Computed values

When Mn3Pt2 (P4/mmm) (-1% uniaxial strain along [100]) is calculated with DFT (PBEsol) (remark: not the ground state; doubtful), the c-axis lattice parameter is 17.34 Å, the volumetric mass density is 13.60 g cm⁻³, the mean nearest-neighbour distance is 2.606 Å, the shortest Pt–neighbor distance in the first coordination shell is 2.652 Å, the maximum first-shell bond length around platinum is 2.806 Å and the ⟨ε⊥⟩ is 0.297 %.

We ran WC on cubic rhenium trioxide (at a pressure of 3 GPa) and found that its calculated bandgap is 0.0 eV. Measurements on ReO3 (Pm-3m) at ambient pressure find a band gap of 0 eV (a metal, no gap).

When Zn₇P (Fm3̄m) is calculated with BLYP, the mean atomic volume is 17 Å³ per atom.

When Ba₃SSe₂ (Immm) is calculated with DFT (r2SCAN), the mean atomic volume is 36 Å³ per atom.